DFT results

Cd₆S₃Se₂Te in P31m, No. 157 was studied in DFT (PBE), where its lowest optical phonon at the zone centre (negative if imaginary) equals 37.28 cm⁻¹.
Within r²SCAN+D3(BJ)-ATM, AuInF₄ in Cmmm, No. 65 is found to have a volume of 16.8 Å³ per atom.
Within PET-OMAD-S (machine-learned potential), AlB4P5 in Cm (remark: doubtful: the cell isn't fully relaxed; without LO-TO splitting) is found to have a highest zone-center phonon of 753 cm⁻¹.
Within revTPSS, In3NPAs in P3m1 is found to have a density of states within about 0.2 eV of the Fermi level of 0.118 states/eV per atom.
In2PSb in P3m1 (+1% biaxial strain in the (11-20) plane, other dimensions held) was studied in SCAN (remark: doubtful: the k-mesh, or the interpolation on it, may be too coarse), where its density of states within about 0.2 eV of the Fermi level equals 0.047 states/eV per atom.
Within DFT (PBE), wurtzite boron monophosphide in P6₃mc, No. 186 is found to have a formation energy of -0.45 eV per atom. Experiment gives BP (cubic, F-43m) a formation enthalpy of -27.6 kcal/mol (298 K).
GeSi2N4 in Imma (+1.6% biaxial strain in the (001) plane, other dimensions held) was studied in DFT (PBEsol), where its hole mass (harmonic mean over directions) equals 0.689 m_e, its energy relative to the unstrained cell equals 8.726 meV/atom and its mean in-plane stress, positive in tension equals 9.805 GPa.
Hf₃Co₂PtPb₃ in P6̄, No. 174 was studied in DFT (PBE), where its formation energy equals -0.22 eV per atom.
GaSbSe3 in Pnma was studied in PBEsol+D3(BJ)-ATM (remark: doubtful: it includes the strain energy of another functional's geometry), where its formation energy equals -0.32 eV per atom.
TiNbAlC in P6̄m2, No. 187 was studied in RPBE, where its density of states within about 0.2 eV of the Fermi level equals 0.341 states/eV per atom.
Within rev-vdW-DF2, Al3B3N5As in P3m1 (on the lattice of Al3B3N5P) (remark: doubtful: the cells may differ in a second way, such as a distortion that only some of them made, so their differences needn't come from the stated change) is found to have a density of states within about 0.4 eV of the Fermi level of 0.115 states/eV per atom.
Within DFT (PBEsol), Sn₃Ge in C2/m, No. 12 (uniaxial [100] strain of +1.5%, laterally clamped) is found to have a mean distance to the nearest neighbour of 2.827 Å, a shortest distance from Sn to its first shell of neighbours of 2.846 Å and a longest distance from Sn to its first shell of neighbours of 3.141 Å.
Ta₃CN₂ in Pmm2, No. 25 (uniaxial [100] strain of -2.4%, laterally clamped) was studied in PW91, where its calculated band gap equals 0.00 eV.
ε-TiH2 in I4/mmm (+1.6% biaxial strain in the (001) plane, other dimensions held) was studied in DFT (PBEsol) (remark: without LO-TO splitting), where its highest zone-center phonon equals 1342 cm⁻¹.
Within MACE-MPA-0 (machine-learned potential), Bi₂MoO₆ in Cmce, No. 64 (P = 4 GPa) is found to have a volume of 13.6 Å³ per atom. When Bi2MoO6 (Pca21) at ambient pressure is measured, the volume is 13.59 Å³/atom (diffraction).
Y₂In₃BN₆ in Cm, No. 8 was studied in mBJ, where its electron effective mass equals 0.33 electron masses.